Calculated properties

Within rVV10, In2GaSe2S [P3m1] is found to have a calculated occupied-unoccupied gap of 0.065 eV.
the (100) LaAu₂Zn₂ surface [I4/mmm, tetragonal] (film thickness 4.1 Å) was studied in DFT-PBEsol, where its surface energy σ equals 1.16 J/m².
the (110) BaAu₂ surface [I4₁/amd, tetragonal] (film thickness 7.8 Å) was studied in vdW-DF, where its calculated bandgap energy equals 0.00 eV.
Within PBEsol+DMFT, O substituting for N in HgCoC4N4Se4 [P1] (1 in 8) is found to have a largest long-lived d-shell local moment in the paramagnetic state of 2.752 μ_B and a maximum short-time (τ = 0) d-shell moment of 2.818 μ_B.
the (100) MoRu₄Al₃ surface [I4/mmm, tetragonal] (film thickness 6.4 Å) was studied in DFT-r2SCAN, where its surface energy σ equals 2.67 J/m².
Within DFT-HSE06, Na₂NiH₄ [I4/mmm, tetragonal] is found to have an electronic density of states near the Fermi level (within about 0.4 eV) of 0.124 states/eV per atom.
Zn substituting for Ru (site 2 of 2) in 9R-BaRuO3 [R-3m] (1 in 6) was studied in DFT-r2SCAN, where its substitution energy E_sub equals 0.00 eV.
Within MACE-MPA-0 (machine-learned potential), the (001) surface of AgCuSb [I4/mmm] (12.6 Å film) is found to have a surface energy σ of 0.33 J/m².
the (110) FePt₄Pd surface [P4/mmm, tetragonal] (film thickness 5.8 Å) was studied in DFT-PBEsol, where its surface energy σ equals 2.30 J/m².
Cu₂SnTe₃ [Imm2, orthorhombic] was studied in DFT-r2SCAN, where its cell length a equals 4.362 angstrom, its lattice constant b equals 12.98 angstrom, its unit cell dimension c equals 6.081 angstrom, its D_calc equals 6.061 g cm⁻³, its mean NN distance equals 2.610 angstrom and its minimum nearest-neighbour distance equals 2.571 angstrom. Experimentally, it has a = 4.274, b = 12.833 Å (powder XRD, on the paper's own axes). Experimentally, Cu2SnTe3 (cubic, F-43m) has a density of 6.28 g/cm³ (calculated from X-ray cell).
the (112̄0) Y₂PTe surface [P6₃/mmc, hexagonal] (film thickness 4.1 Å) was studied in DFT-r2SCAN, where its surface energy σ equals 0.95 J/m².
Within DFT-HSE06, a neutral Mg vacancy in MgLaPt [P31m] (27-atom cell) is found to have an electronic density of states near the Fermi level (within about 0.4 eV) of 0.606 states/eV per atom.